Simulation summary

Compound  Space group  Case  Functional  Remark  Result  lab value
AsNbO<sub>7</sub>Zn<sub>2</sub>  C2/m, no. 12  -  PBEsol  -  average distance from the Nb site to its 4 nearest neighbors 1.862 angstrom  -
GeHfO4  F-43m  -  revPBE  -  calculated E<sub>g</sub> 4.7 eV  -
CdHgSSe  P3m1  -1% biaxial strain in the (0001) plane  Stillinger-Weber (force field)  -  minimum optical phonon frequency ω<sub>min</sub> at the Γ point (imaginary modes negative) 64.90 cm⁻¹  -
B2 AgMg  Pm-3m, no. 221  +1.5% (001) biaxial strain  PET-OMAD-S (machine-learned potential)  without LO-TO splitting  highest Γ-point phonon frequency 208 cm⁻¹  -
double perovskite Ba<sub>2</sub>MoO<sub>6</sub>Zn  -  pressurized to 12 GPa  PBE  -  ε<sub>∞</sub> (isotropic average) 5.358; long-wavelength index of refraction (isotropic average) 2.315; birefringence Δn (n<sub>e</sub> − n<sub>o</sub>) 0.000  -
PtCu intermetallic  P4/mmm, no. 123  -  PBEsol  doubtful  D(E) averaged from about 0.2 eV below to about 0.2 eV above E<sub>F</sub> 0.886 states/eV per atom  -
GaAlN2  P3m1  +1% biaxial strain in the (0001) plane  PBE  -  minimum optical phonon frequency ω<sub>min</sub> at the Γ point (imaginary modes negative) 117.2 cm⁻¹; ε<sub>∞</sub> (isotropic average) 5.250; long-wavelength index of refraction (isotropic average) 2.291; birefringence Δn (n<sub>e</sub> − n<sub>o</sub>) 0.026  Al0.5Ga0.5N (alloy, P63mc): electronic permittivity 4.4 (film, in the basal plane, infrared ellipsometry)
Na<sub>2</sub>MgSn intermetallic  P6<sub>3</sub>/mmc, no. 194  -  WC  -  atomic volume 28 Å^3/atom  volume 27.85 Å³/atom (293 K, diffraction)